Simulation summary

HSE03 run on AlInSi2O7 (C2) finished: calculated electronic band gap = 5.14 eV
HSE06+D3 run on Ga₂TeSe (P6̄m2), -1.2% uniaxial strain along [11-20] finished: calculated electronic band gap = 1.10 eV; vs experiment: GaTe0.5Se0.5 (alloy, monoclinic, C2/m): band gap 1.8 eV (nanostructure, photoluminescence)
HSE06 run on CdMgZnSSe₂ (Cc) finished: calculated electronic band gap = 2.62 eV
HSE06 run on Cd₃HgSb₄As₄ (R3m), +4.5% biaxial strain in the (0001) plane, other dimensions held finished: calculated electronic band gap = 0.00 eV
PBE0 run on AlIn₃P₃Sb (Pm), +1.2% uniaxial strain along [100] finished: calculated electronic band gap = 1.43 eV
PBEsol run on Be2Cd2STe3 (P-4m2), on the lattice of Be2Zn2STe3 finished: calculated electronic band gap = 0.86 eV
DD-PBE0 run on FrRbKNaOBr₂ (Imm2) finished: calculated electronic band gap = 4.05 eV
PBE0@PBE run on KLiSe (P4/nmm), at 3 GPa finished: calculated electronic band gap = 4.75 eV